Relaxed structures from a DFT study of Ti on La's site in La2O3 (P-3m1)

They can include metastable forms and reference structures, such as a clean host or a free molecule. Learned potentials proposed many of the starting structures, and made any amorphous part.

A periodic cell (La23O36Ti, charge -2, atomic moments summing to 0.5 μB), relaxed in r2SCAN with forces of up to 0.16 eV/Å left:
60
Lattice="7.8705 0 -6.1266 -3.9353 6.8161 -6.1266 3.9353 6.8161 6.1266" pbc="T T T"
O 1.883 5.828 -8.361
O 5.989 5.8 -8.38
La 3.949 4.605 -7.628
La 5.868 7.946 -7.621
La 2.049 8.053 -7.546
O 4.023 9.189 -7.034
O 5.744 3.764 -6.306
O 1.954 3.471 -6.196
O 3.978 6.554 -6.051
O 7.894 6.658 -6.057
O -0.191 6.89 -6.03
O 6.303 10.393 -5.989
O 6.155 1.276 -4.889
La 3.951 2.284 -4.671
La 5.889 5.594 -4.663
La -0.096 9.145 -4.67
La 6.03 12.467 -4.665
La 1.943 5.674 -4.641
La -1.999 5.774 -4.629
La 3.976 9.067 -4.649
La 7.913 9.108 -4.589
Ti 7.688 2.203 -4.233
O 1.967 7.991 -4.071
O 3.993 11.334 -4.061
O 7.934 4.126 -3.991
O -0.032 4.511 -3.994
O 3.861 4.487 -3.969
O 5.927 7.953 -4.002
O -2.358 8.239 -3.969
O 7.935 11.354 -3.861
O 4.016 2.107 -2.316
O 5.931 5.706 -2.266
O 2.054 12.492 -2.277
O -0.02 2.242 -2.165
O 1.916 5.723 -2.247
O 9.761 5.688 -2.162
O -0.039 8.976 -2.237
O 3.934 9.093 -2.154
O 7.913 9.046 -2.122
La 3.922 4.505 -1.563
La 1.968 7.94 -1.564
La 3.957 11.374 -1.583
La 1.972 1.13 -1.523
La -0.02 4.517 -1.494
La 7.815 4.587 -1.491
La 5.929 7.939 -1.535
La 0.037 11.336 -1.514
La 9.872 7.945 -1.398
O 2.252 3.488 -0.219
O 7.722 6.758 -0.063
O 0.202 13.265 -0.146
O 5.58 3.553 0.024
O 3.916 6.802 -0.043
O 1.946 10.165 -0.047
La 1.933 5.627 1.519
La 5.882 5.671 1.465
La 3.902 9.077 1.485
O 5.885 7.99 2.105
O 3.887 4.567 2.205
O 1.997 7.899 2.158

A periodic cell (La23O36Ti, charge -3), relaxed in DD-RSH-CAM with forces of up to 0.16 eV/Å left:
60
Lattice="7.8705 0 -6.1266 -3.9353 6.8161 -6.1266 3.9353 6.8161 6.1266" pbc="T T T"
O 1.839 5.81 -8.352
O 6.008 5.8 -8.346
La 5.847 7.97 -7.684
La 3.945 4.64 -7.626
La 2.055 8.053 -7.524
O 4.027 9.216 -7.024
O 5.715 3.794 -6.284
O 3.976 6.545 -6.025
O -0.246 6.888 -5.997
O 6.366 10.4 -5.978
O 6.157 1.236 -5.019
La 5.882 5.572 -4.661
La 3.991 9.051 -4.652
La -0.105 9.159 -4.659
La 4.009 2.277 -4.615
La 1.929 5.662 -4.63
La -1.999 5.829 -4.586
La 7.92 9.112 -4.582
La 6.064 12.459 -4.634
Ti 7.645 2.226 -4.297
O 1.975 7.983 -4.1
O 4.003 11.318 -4.083
O 7.987 4.169 -3.989
O -0.041 4.502 -3.969
O 3.829 4.469 -3.97
O 5.939 7.961 -4.01
O -2.266 8.263 -3.949
O 7.95 11.338 -3.843
O 3.978 2.071 -2.282
O 1.922 5.72 -2.256
O 5.901 5.734 -2.282
O 2.062 12.478 -2.299
O -0.016 8.978 -2.244
O 3.931 9.073 -2.185
O -0.024 2.239 -2.134
O 9.758 5.694 -2.131
O 7.897 9.058 -2.113
La 3.933 4.474 -1.576
La 1.97 7.939 -1.58
La 3.959 11.339 -1.601
La 1.966 1.09 -1.532
La -0.01 4.528 -1.494
La 7.772 4.591 -1.532
La 5.92 7.942 -1.546
La 0.047 11.327 -1.508
La 9.842 7.949 -1.409
O 2.259 3.517 -0.212
O 7.652 6.749 -0.087
O 1.947 10.101 -0.071
O 5.832 10.332 -0.101
O 0.278 13.221 -0.139
O 5.564 3.589 0.012
O 3.921 6.82 -0.029
O 0.059 6.642 0.07
La 1.936 5.633 1.536
La 5.882 5.674 1.465
La 3.898 9.074 1.509
O 5.881 7.995 2.111
O 3.884 4.58 2.217
O 1.999 7.91 2.176

A periodic cell (La23O36Ti, charge -3, net moment 2 μB), relaxed in DD-RSH-CAM with forces of up to 0.10 eV/Å left:
60
Lattice="7.8705 0 -6.1266 -3.9353 6.8161 -6.1266 3.9353 6.8161 6.1266" pbc="T T T"
O 6.016 5.834 -8.366
O 1.867 5.804 -8.323
La 5.803 7.998 -7.706
La 3.968 4.625 -7.633
La 2.076 8.048 -7.56
O 3.999 9.218 -6.943
O 5.758 3.798 -6.32
O 1.937 3.483 -6.183
O 3.981 6.535 -6.05
O -0.242 6.837 -6.014
O 6.366 10.396 -5.988
O 6.062 1.222 -4.986
La 5.881 5.585 -4.669
La -0.082 9.167 -4.683
La 3.978 2.269 -4.633
La 1.938 5.66 -4.642
La -1.995 5.804 -4.605
La 3.993 9.065 -4.619
La 7.923 9.112 -4.579
La 6.073 12.486 -4.617
Ti 7.746 2.219 -4.263
O 1.971 7.99 -4.094
O 4.006 11.33 -4.05
O 7.94 4.167 -4.018
O -0.035 4.496 -3.974
O 3.848 4.477 -3.979
O 5.941 7.961 -4.005
O -2.295 8.262 -4.05
O 7.961 11.332 -3.843
O 3.996 2.089 -2.277
O 1.923 5.73 -2.274
O 5.91 5.717 -2.299
O -0.048 8.972 -2.265
O 2.057 12.479 -2.274
O -0.011 2.243 -2.135
O 9.744 5.697 -2.139
O 7.914 9.042 -2.102
O 3.924 9.077 -2.144
La 3.927 4.496 -1.584
La 1.947 7.942 -1.577
La 3.958 11.356 -1.588
La 1.975 1.102 -1.526
La -0.009 4.535 -1.504
La 7.778 4.578 -1.538
La 5.934 7.928 -1.543
La 0.028 11.328 -1.509
La 9.878 7.952 -1.371
O 2.257 3.533 -0.223
O 7.604 6.71 -0.101
O 1.933 10.116 -0.063
O 0.222 13.245 -0.14
O 5.549 3.613 0.027
O 3.917 6.797 -0.03
O 0.084 6.646 0.072
La 1.933 5.642 1.531
La 5.878 5.666 1.472
La 3.911 9.069 1.511
O 5.882 7.981 2.133
O 3.877 4.567 2.22
O 2.012 7.914 2.173

A periodic cell (La23O36Ti, charge -3), relaxed in DD-RSH-CAM with forces of up to 0.18 eV/Å left:
60
Lattice="7.8705 0 -6.1266 -3.9353 6.8161 -6.1266 3.9353 6.8161 6.1266" pbc="T T T"
O 6.023 5.82 -8.373
O 1.845 5.792 -8.337
La 5.845 7.971 -7.672
La 3.967 4.641 -7.632
La 2.067 8.037 -7.53
O 4.02 9.211 -7.016
O 5.762 3.809 -6.337
O 1.933 3.471 -6.17
O 3.979 6.537 -6.045
O -0.237 6.867 -6.004
O 6.359 10.389 -5.977
O 6.104 1.253 -4.986
La 5.901 5.567 -4.661
La 3.998 9.07 -4.652
La -0.089 9.163 -4.664
La 3.944 2.275 -4.631
La 1.936 5.663 -4.638
La -2.003 5.817 -4.596
La 7.922 9.107 -4.578
La 6.073 12.468 -4.629
Ti 7.681 2.141 -4.296
O 1.983 7.995 -4.104
O 4.002 11.33 -4.064
O 7.96 4.219 -3.969
O -0.04 4.502 -3.98
O 3.845 4.472 -3.976
O 5.935 7.956 -4.018
O -2.283 8.31 -3.981
O 7.959 11.331 -3.846
O 3.98 2.073 -2.28
O 1.934 5.732 -2.274
O 5.898 5.731 -2.291
O 2.05 12.471 -2.275
O -0.018 8.978 -2.246
O 3.928 9.089 -2.177
O -0.02 2.235 -2.135
O 9.766 5.696 -2.119
O 7.903 9.052 -2.112
La 3.93 4.488 -1.577
La 1.973 7.939 -1.576
La 3.945 11.351 -1.595
La 1.971 1.095 -1.523
La -0.002 4.529 -1.504
La 7.771 4.588 -1.55
La 5.919 7.938 -1.546
La 0.034 11.32 -1.505
La 9.852 7.955 -1.405
O 2.248 3.534 -0.229
O 7.611 6.749 -0.088
O 1.949 10.112 -0.063
O 0.235 13.224 -0.127
O 5.557 3.606 0.031
O 3.939 6.818 -0.05
O 0.068 6.648 0.063
La 1.922 5.614 1.544
La 5.883 5.671 1.464
La 3.897 9.074 1.511
O 5.869 7.981 2.135
O 3.885 4.571 2.225
O 2.001 7.899 2.173

A periodic cell (La23O36Ti, charge -1, net moment 2 μB), relaxed in HSE06 with forces of up to 0.12 eV/Å left:
60
Lattice="7.8705 0 -6.1266 -3.9353 6.8161 -6.1266 3.9353 6.8161 6.1266" pbc="T T T"
O 1.926 5.704 -8.317
O 5.943 5.721 -8.333
O 3.935 9.089 -7.928
La 3.955 4.537 -7.635
La 1.942 7.938 -7.644
La 5.926 7.938 -7.645
O 5.691 3.53 -6.239
O 3.939 6.662 -6.097
O 7.871 6.704 -6.097
O -0.087 6.864 -6.1
O 6.037 10.304 -6.092
La 3.938 9.089 -4.681
La 3.994 2.254 -4.609
La 5.898 5.616 -4.622
La -1.978 5.739 -4.611
La 1.976 5.669 -4.617
La -0.052 9.124 -4.622
La 7.881 9.101 -4.616
La 5.965 12.525 -4.621
O 6.068 1.228 -3.956
Ti 7.871 2.27 -4.037
O 7.866 4.353 -3.954
O -0.012 4.538 -3.964
O 5.889 7.948 -4.032
O -2.128 8.048 -3.959
O 1.974 7.97 -4.034
O 3.951 11.349 -4.033
O 3.916 4.513 -3.934
O 7.909 11.359 -3.933
O 3.939 9.089 -2.256
O 3.949 2.219 -2.202
O 1.938 5.714 -2.216
O 5.947 5.704 -2.191
O 9.787 5.694 -2.204
O 0.003 9.036 -2.19
O 7.859 9.047 -2.215
O 2.011 12.506 -2.214
O 0.002 2.27 -2.144
La 1.991 7.96 -1.56
La 5.892 7.963 -1.557
La 3.931 11.341 -1.559
La 1.959 1.135 -1.494
La 0.003 4.533 -1.494
La 3.921 4.533 -1.509
La 7.873 4.574 -1.516
La 9.844 7.96 -1.494
La -0.001 11.377 -1.509
O 2.178 3.537 -0.113
O 3.952 6.859 -0.052
O 2.002 10.19 -0.053
O 5.858 10.211 -0.052
O 0.002 13.385 -0.113
O 5.768 3.487 0.035
O 7.964 6.872 0.029
La 1.922 5.634 1.517
La 5.89 5.678 1.511
La 3.934 9.086 1.511
O 3.92 4.574 2.195
O 1.979 7.938 2.163
O 5.907 7.966 2.165

A periodic cell (La23O36Ti, charge -1), relaxed in HSE06:
60
Lattice="7.8705 0 -6.1266 -3.9353 6.8161 -6.1266 3.9353 6.8161 6.1266" pbc="T T T"
O 3.969 9.103 -8.517
O 5.905 5.746 -8.356
O 1.959 5.709 -8.283
La 3.948 4.561 -7.657
La 1.983 7.993 -7.736
La 5.908 8.007 -7.684
O 5.659 3.633 -6.287
O 3.974 6.907 -6.17
O 2.092 10.19 -6.191
O 5.865 10.155 -6.235
O 1.937 3.437 -6.103
O -0.031 6.775 -6.073
O 7.873 6.801 -6.085
La 3.921 2.316 -4.574
La -2.001 5.668 -4.644
La 1.917 5.669 -4.591
La 5.902 5.673 -4.647
La 0.034 9.091 -4.594
La 3.953 9.07 -4.626
La 7.897 9.061 -4.611
La 5.937 12.556 -4.609
Ti 8.617 2.705 -4.248
O -2.014 7.978 -4.055
O 7.865 4.498 -4.025
O 5.918 7.944 -3.96
O 7.861 11.329 -3.96
O 3.989 11.351 -3.98
O 5.679 1.074 -3.935
O -0.019 4.538 -3.92
O 3.92 4.6 -3.911
O 1.999 7.911 -3.941
O 5.942 5.669 -2.194
O 9.823 5.756 -2.2
O 0.08 9.023 -2.198
O 3.951 9.086 -2.176
O 7.875 9.068 -2.188
O 2.016 12.485 -2.198
O -0.006 2.28 -2.126
O 1.95 5.629 -2.081
O 3.866 2.328 -2.039
La -0.024 11.35 -1.57
La -0.09 4.545 -1.453
La 7.929 4.516 -1.543
La 4 4.604 -1.512
La 2.008 7.933 -1.497
La 5.929 7.948 -1.528
La 3.962 11.354 -1.53
La 1.905 1.081 -1.44
La 9.846 7.984 -1.441
O 0.018 13.305 -0.169
O 3.984 6.83 -0.038
O 7.845 6.833 -0.036
O 1.989 10.202 0.017
O 1.794 3.321 0.31
La 2.009 5.683 1.548
La 5.995 5.718 1.513
La 3.941 9.106 1.54
O 4.039 4.577 2.082
O 1.994 7.972 2.181
O 5.898 7.968 2.21

A periodic cell (La23O36Ti, charge -2, atomic moments summing to 0.9 μB), relaxed in HSE06 with forces of up to 0.15 eV/Å left:
60
Lattice="7.8705 0 -6.1266 -3.9353 6.8161 -6.1266 3.9353 6.8161 6.1266" pbc="T T T"
O 3.896 9.046 -8.464
O 5.922 5.747 -8.351
O 1.971 5.694 -8.294
La 3.957 4.559 -7.667
La 1.966 7.975 -7.722
La 5.908 8.037 -7.711
O 5.633 3.629 -6.252
O 2.08 10.194 -6.17
O 5.863 10.155 -6.206
O 1.937 3.443 -6.102
O 0 6.736 -6.08
O 7.879 6.806 -6.081
O 3.957 6.879 -6.138
La 3.932 2.321 -4.571
La -1.977 5.65 -4.644
La 1.92 5.686 -4.588
La 5.879 5.673 -4.64
La 7.908 9.043 -4.612
La 0.016 9.147 -4.575
La 3.945 9.076 -4.631
La 5.956 12.556 -4.616
Ti 8.608 2.691 -4.241
O 7.844 4.484 -4.069
O -2.01 7.965 -4.109
O 5.696 1.07 -3.952
O 5.917 7.943 -3.961
O 7.881 11.319 -3.968
O 3.993 11.357 -3.979
O -0.001 4.533 -3.893
O 3.906 4.593 -3.895
O 1.998 7.93 -3.942
O 5.939 5.656 -2.199
O 9.801 5.806 -2.17
O 0.12 9.02 -2.162
O 3.961 9.089 -2.181
O 7.879 9.062 -2.19
O 2.027 12.517 -2.168
O -0.006 2.283 -2.107
O 3.887 2.313 -2.066
O 1.946 5.658 -2.103
La 7.935 4.483 -1.575
La -0.048 11.358 -1.597
La 3.961 4.578 -1.488
La 2.026 7.931 -1.492
La 5.929 7.93 -1.529
La 3.961 11.361 -1.527
La 1.915 1.134 -1.404
La -0.042 4.538 -1.422
La 9.851 7.997 -1.421
O -0.008 13.301 -0.139
O 4.017 6.836 -0.046
O 7.826 6.866 -0.02
O 2.026 10.195 0.036
O 1.969 3.428 0.1
La 6.018 5.755 1.525
La 2.016 5.638 1.56
La 3.948 9.11 1.553
O 4.091 4.626 2.097
O 2.006 7.972 2.189
O 5.901 7.996 2.235

A periodic cell (La23O36Ti, charge -3), relaxed in HSE06:
60
Lattice="7.8705 0 -6.1266 -3.9353 6.8161 -6.1266 3.9353 6.8161 6.1266" pbc="T T T"
O 1.861 5.802 -8.359
O 6.013 5.799 -8.372
La 5.846 7.953 -7.658
La 3.957 4.634 -7.628
La 2.103 8.082 -7.611
O 4.043 9.222 -7.015
O 5.735 3.782 -6.305
O 3.998 6.555 -6.054
O 7.911 6.639 -6.042
O -0.239 6.865 -5.988
O 6.35 10.392 -5.972
O 6.153 1.25 -4.933
La 5.884 5.564 -4.652
La 1.925 5.681 -4.651
La -0.098 9.15 -4.679
La 3.986 9.064 -4.657
La 3.988 2.29 -4.634
La -2.01 5.799 -4.605
La 7.916 9.099 -4.578
La 6.064 12.463 -4.639
Ti 7.652 2.188 -4.199
O 1.969 7.993 -4.086
O 3.993 11.331 -4.075
O 7.97 4.131 -3.996
O -0.036 4.501 -3.984
O 3.825 4.498 -3.976
O 5.929 7.959 -4.005
O -2.339 8.274 -3.988
O 7.959 11.328 -3.847
O 3.973 2.083 -2.295
O 1.917 5.733 -2.26
O 5.908 5.744 -2.269
O -0.032 8.975 -2.253
O 2.056 12.477 -2.285
O 3.93 9.087 -2.172
O -0.022 2.24 -2.131
O 9.764 5.684 -2.145
O 7.905 9.055 -2.113
La 3.934 4.486 -1.58
La 1.97 7.942 -1.579
La 3.959 11.361 -1.596
La 1.973 1.107 -1.525
La -0.005 4.521 -1.494
La 7.774 4.587 -1.524
La 5.922 7.955 -1.536
La 0.035 11.323 -1.511
La 9.853 7.94 -1.385
O 2.259 3.508 -0.241
O 7.696 6.763 -0.071
O 1.948 10.136 -0.06
O 5.868 10.299 -0.078
O 0.224 13.232 -0.147
O 5.578 3.595 0.018
O 3.914 6.814 -0.037
La 1.926 5.623 1.537
La 5.883 5.674 1.463
La 3.899 9.071 1.508
O 5.876 7.986 2.109
O 3.883 4.566 2.206
O 1.997 7.902 2.176

A periodic cell (La23O36Ti, charge -4, atomic moments summing to 0.8 μB), relaxed in HSE06:
60
Lattice="7.8705 0 -6.1266 -3.9353 6.8161 -6.1266 3.9353 6.8161 6.1266" pbc="T T T"
O 1.839 5.766 -8.32
O 6.043 5.814 -8.333
La 5.809 7.994 -7.698
La 3.969 4.653 -7.64
La 2.091 8.056 -7.627
O 4 9.218 -6.974
O 5.751 3.752 -6.309
O 3.992 6.546 -6.053
O -0.253 6.837 -5.992
O 6.37 10.348 -5.994
O 6.056 1.193 -4.951
La 5.891 5.538 -4.653
La 1.908 5.678 -4.67
La -0.076 9.169 -4.695
La 4.005 2.281 -4.613
La -2.03 5.861 -4.568
La 4.003 9.052 -4.641
La 7.927 9.078 -4.588
La 6.082 12.483 -4.608
Ti 7.68 2.211 -4.221
O 1.972 7.994 -4.11
O 3.998 11.321 -4.057
O 7.994 4.203 -4.036
O -0.053 4.501 -3.974
O 3.81 4.501 -3.999
O 5.947 7.946 -4.008
O -2.257 8.326 -4.038
O 7.983 11.295 -3.857
O 3.941 2.083 -2.253
O 1.92 5.733 -2.29
O 5.89 5.757 -2.288
O -0.021 8.978 -2.274
O 2.054 12.474 -2.272
O 3.928 9.065 -2.172
O -0.014 2.246 -2.122
O 9.769 5.69 -2.12
O 7.904 9.052 -2.1
La 3.941 4.486 -1.601
La 7.757 4.57 -1.565
La 1.956 7.936 -1.573
La 3.94 11.332 -1.575
La 1.959 1.09 -1.515
La 0.021 4.526 -1.489
La 5.931 7.949 -1.525
La 0.035 11.316 -1.507
La 9.859 7.954 -1.359
O 2.239 3.574 -0.231
O 7.613 6.741 -0.094
O 1.941 10.072 -0.097
O 5.821 10.292 -0.069
O 0.222 13.252 -0.139
O 5.567 3.637 0.018
O 3.92 6.824 -0.024
O 0.128 6.67 0.074
La 1.951 5.64 1.527
La 5.891 5.673 1.461
La 3.91 9.075 1.513
O 5.868 7.981 2.135
O 3.895 4.569 2.22
O 2.019 7.915 2.2

A periodic cell (La23O36Ti, charge -5), relaxed in HSE06 with forces of up to 0.18 eV/Å left:
60
Lattice="7.8705 0 -6.1266 -3.9353 6.8161 -6.1266 3.9353 6.8161 6.1266" pbc="T T T"
O 1.862 5.725 -8.353
O 6.045 5.778 -8.3
La 3.947 4.618 -7.657
La 2.106 8.008 -7.698
La 5.774 8.051 -7.722
O 3.927 9.097 -6.827
O 5.585 3.621 -6.279
O -0.154 6.68 -6.054
O 3.902 6.43 -6.033
O 6.283 10.366 -6.029
La 4.021 2.27 -4.558
La 5.843 5.532 -4.629
La 1.921 5.664 -4.638
La -2.017 5.773 -4.563
La 3.955 9.078 -4.569
La 7.91 9.053 -4.622
La -0.081 9.213 -4.647
La 6.067 12.512 -4.619
O 6.177 1.272 -4.504
O 7.874 4.251 -4.366
O -2.221 8.146 -4.383
Ti 7.858 2.275 -4.148
O 1.953 7.976 -4.057
O 5.909 7.921 -4.026
O 3.977 11.356 -4.041
O -0.034 4.485 -3.903
O 3.825 4.504 -3.913
O 7.958 11.284 -3.899
O -0.004 8.968 -2.259
O 3.935 2.11 -2.167
O 1.921 5.729 -2.226
O 5.985 5.748 -2.239
O 9.7 5.749 -2.154
O 7.863 9.032 -2.189
O 2.035 12.501 -2.214
O 3.94 9.079 -2.115
O -0.002 2.271 -2.023
La 7.831 4.398 -1.594
La 3.983 4.509 -1.541
La 1.951 7.94 -1.535
La 5.931 7.949 -1.516
La -0.05 11.324 -1.53
La 3.929 11.365 -1.53
La 1.952 1.093 -1.415
La 0.033 4.548 -1.409
La 9.822 7.977 -1.379
O 2.284 3.629 -0.16
O 0.054 13.23 -0.146
O 3.989 6.843 -0.008
O 1.953 10.119 -0.04
O 5.829 10.271 -0.022
O 5.574 3.648 0.083
O 0.219 6.774 0.074
O 7.785 6.999 0.056
La 5.92 5.714 1.496
La 1.94 5.624 1.562
La 3.931 9.084 1.56
O 3.953 4.637 2.222
O 2.033 7.956 2.248
O 5.865 7.999 2.227

A periodic cell (La23O36Ti, charge -1, atomic moments summing to 1.7 μB), relaxed in HSE06:
60
Lattice="7.8705 0 -6.1266 -3.9353 6.8161 -6.1266 3.9353 6.8161 6.1266" pbc="T T T"
O 1.922 5.707 -8.322
O 5.953 5.719 -8.345
O 3.931 9.091 -7.841
La 3.959 4.54 -7.633
La 1.926 7.934 -7.631
La 5.93 7.922 -7.635
O 5.696 3.534 -6.262
O 3.954 6.639 -6.087
O 7.867 6.706 -6.096
O -0.074 6.863 -6.104
O 6.052 10.326 -6.079
La 3.939 9.09 -4.706
La 3.99 2.247 -4.613
La 5.898 5.602 -4.625
La -1.972 5.737 -4.617
La 1.974 5.663 -4.62
La -0.057 9.136 -4.624
La 7.886 9.102 -4.617
La 5.974 12.526 -4.626
O 1.972 7.972 -4.051
O 6.084 1.243 -3.95
Ti 7.874 2.266 -3.953
O -0.013 4.535 -3.973
O 5.889 7.944 -4.05
O -2.148 8.054 -3.957
O 3.95 11.352 -4.05
O 7.874 4.327 -3.944
O 3.917 4.5 -3.936
O 7.919 11.364 -3.934
O 3.936 9.09 -2.265
O 3.943 2.209 -2.209
O 1.935 5.712 -2.222
O 5.951 5.706 -2.192
O 9.783 5.704 -2.211
O -0.001 9.031 -2.19
O 7.863 9.045 -2.22
O 2.011 12.512 -2.215
O 0.004 2.269 -2.149
La 1.993 7.956 -1.574
La 5.892 7.971 -1.571
La 3.928 11.341 -1.572
La 1.954 1.141 -1.492
La 0.002 4.526 -1.494
La 3.92 4.528 -1.507
La 7.882 4.589 -1.503
La 9.852 7.962 -1.494
La -0.006 11.38 -1.503
O 2.179 3.537 -0.126
O 2.002 10.202 -0.051
O 5.87 10.206 -0.052
O -0.006 13.387 -0.127
O 3.943 6.852 -0.049
O 7.957 6.869 0.027
O 5.735 3.492 0.05
La 1.92 5.64 1.514
La 5.882 5.683 1.51
La 3.938 9.086 1.507
O 3.91 4.579 2.201
O 1.984 7.941 2.154
O 5.907 7.968 2.16

A periodic cell (La23O36Ti, charge -3, atomic moments summing to 1 μB), relaxed in HSE06:
60
Lattice="7.8705 0 -6.1266 -3.9353 6.8161 -6.1266 3.9353 6.8161 6.1266" pbc="T T T"
O 1.872 5.785 -8.351
O 6.01 5.814 -8.38
La 5.776 8.003 -7.73
La 3.961 4.61 -7.65
La 2.067 8.034 -7.623
O 3.952 9.171 -6.904
O 5.73 3.74 -6.334
O 1.95 3.46 -6.173
O 3.965 6.497 -6.056
O -0.178 6.826 -6.042
O 6.298 10.397 -6.023
O 6.111 1.256 -4.733
La 5.887 5.578 -4.672
La -0.068 9.166 -4.689
La 3.967 2.271 -4.643
La 1.948 5.662 -4.649
La -2.006 5.779 -4.623
La 3.98 9.066 -4.608
La 7.912 9.093 -4.601
La 6.032 12.486 -4.642
Ti 7.787 2.246 -4.225
O 7.937 4.199 -4.079
O 1.968 7.985 -4.068
O -2.27 8.201 -4.113
O -0.037 4.5 -3.987
O 3.868 4.491 -3.964
O 5.931 7.944 -4.004
O 3.98 11.331 -4.033
O 7.948 11.326 -3.884
O 3.986 2.109 -2.284
O 1.916 5.729 -2.26
O 5.953 5.717 -2.273
O -0.054 8.976 -2.263
O 2.05 12.494 -2.256
O 9.743 5.71 -2.173
O -0.015 2.253 -2.138
O 7.906 9.033 -2.133
O 3.933 9.072 -2.116
La 3.938 4.506 -1.57
La 7.816 4.524 -1.556
La 1.937 7.94 -1.573
La 3.944 11.366 -1.572
La 1.967 1.123 -1.509
La -0.011 4.533 -1.494
La 5.94 7.93 -1.537
La 0.01 11.337 -1.515
La 9.875 7.955 -1.377
O 2.266 3.523 -0.224
O 0.147 13.272 -0.166
O 1.931 10.153 -0.061
O 5.544 3.609 0.039
O 3.927 6.793 -0.02
O 7.727 6.779 -0.038
O 0.095 6.679 0.075
La 1.95 5.661 1.515
La 5.887 5.674 1.476
La 3.912 9.077 1.498
O 5.873 7.986 2.134
O 3.889 4.577 2.219
O 2.011 7.935 2.177

A periodic cell (La23O36Ti, charge -1), relaxed in DD-RSH-CAM:
60
Lattice="7.8705 0 -6.1266 -3.9353 6.8161 -6.1266 3.9353 6.8161 6.1266" pbc="T T T"
O 3.992 9.121 -8.483
O 1.982 5.73 -8.267
O 5.96 5.719 -8.323
La 1.993 8.02 -7.766
La 3.95 4.567 -7.651
La 5.92 7.985 -7.654
O 5.645 3.573 -6.271
O 2.122 10.208 -6.229
O 5.904 10.199 -6.233
O 1.956 3.429 -6.12
O -0.119 6.786 -6.081
O 7.874 6.809 -6.116
O 3.891 6.937 -6.137
La 3.915 2.32 -4.584
La 5.903 5.648 -4.612
La -1.974 5.662 -4.637
La 1.937 5.673 -4.566
La -0.003 9.082 -4.576
La 3.945 9.057 -4.623
La 7.88 9.102 -4.605
La 5.971 12.563 -4.613
Ti 8.628 2.695 -4.222
O 5.685 1.074 -3.973
O 7.839 4.481 -4.034
O 5.939 7.919 -3.955
O -2.044 7.955 -3.973
O 4.016 11.346 -4.026
O 0.035 4.512 -3.906
O 3.919 4.613 -3.871
O 1.984 7.93 -3.904
O 7.869 11.395 -3.928
O 2.051 12.493 -2.275
O -0.019 2.231 -2.153
O 5.933 5.635 -2.187
O 9.845 5.745 -2.188
O 0.04 9.009 -2.201
O 3.968 9.114 -2.188
O 7.833 9.115 -2.209
O 3.864 2.321 -2.066
O 1.951 5.606 -2.076
La -0.007 11.362 -1.599
La 3.986 11.369 -1.56
La 1.913 1.059 -1.468
La -0.076 4.514 -1.455
La 7.929 4.506 -1.533
La 4 4.592 -1.497
La 1.998 7.915 -1.499
La 5.926 7.951 -1.533
La 9.806 8 -1.46
O 0.087 13.25 -0.202
O 3.938 6.834 -0.091
O 7.797 6.922 -0.035
O 1.973 10.213 0.083
O 1.847 3.275 0.359
La 6.007 5.734 1.491
La 3.923 9.099 1.547
La 1.993 5.684 1.556
O 4.042 4.601 2.026
O 1.931 7.946 2.202
O 5.888 7.997 2.192

A periodic cell (La23O36Ti, charge -2, atomic moments summing to 1 μB), relaxed in DD-RSH-CAM:
60
Lattice="7.8705 0 -6.1266 -3.9353 6.8161 -6.1266 3.9353 6.8161 6.1266" pbc="T T T"
O 3.912 9 -8.496
O 1.977 5.645 -8.303
O 5.961 5.746 -8.336
La 1.972 7.947 -7.737
La 5.944 8.052 -7.729
La 3.964 4.562 -7.642
O 5.651 3.559 -6.259
O 2.122 10.196 -6.219
O 5.896 10.193 -6.228
O 1.955 3.416 -6.109
O 0.059 6.68 -6.12
O 3.936 6.824 -6.037
La 3.943 2.301 -4.569
La -1.969 5.64 -4.629
La 1.942 5.698 -4.578
La 5.86 5.663 -4.616
La 3.955 9.059 -4.617
La 7.91 9.084 -4.59
La 0.026 9.185 -4.577
La 5.978 12.527 -4.625
Ti 8.632 2.702 -4.249
O 7.814 4.478 -4.063
O -1.966 7.991 -4.143
O 4.001 11.332 -4.018
O 5.694 1.013 -3.934
O 0.029 4.515 -3.897
O 3.904 4.574 -3.864
O 5.944 7.924 -3.946
O 1.984 7.982 -3.916
O 7.899 11.367 -3.914
O 5.919 5.624 -2.191
O 9.724 5.831 -2.183
O 0.101 9.061 -2.155
O 3.982 9.109 -2.191
O 7.832 9.111 -2.195
O 2.014 12.515 -2.226
O 0.032 2.288 -2.084
O 3.881 2.294 -2.062
O 1.954 5.651 -2.108
La 7.911 4.437 -1.588
La -0.1 11.388 -1.619
La 3.953 4.572 -1.47
La 2.022 7.937 -1.496
La 5.935 7.93 -1.525
La 3.972 11.367 -1.545
La 1.934 1.121 -1.432
La -0.023 4.545 -1.422
La 9.814 8.021 -1.427
O 3.946 6.844 -0.089
O -0.056 13.246 -0.132
O 0.023 6.823 0.025
O 7.787 6.943 -0.005
O 1.959 3.422 0.117
O 1.992 10.216 0.105
La 6.036 5.759 1.513
La 1.977 5.67 1.57
La 3.949 9.116 1.577
O 4.08 4.65 2.01
O 5.901 8.013 2.223
O 1.986 8.015 2.256
